Computed values

intermetallic Gd2RhPd3Sn2 (space group Pn-3m, no. 224) / PBE / bulk modulus: 109 GPa
Heusler FeCo2Ge (space group Fm-3m, no. 225) / r2SCAN / magnetic moment: 1.5 μB/atom [observed: saturation moment per atom 1.525 μB (polycrystal, magnetometry)]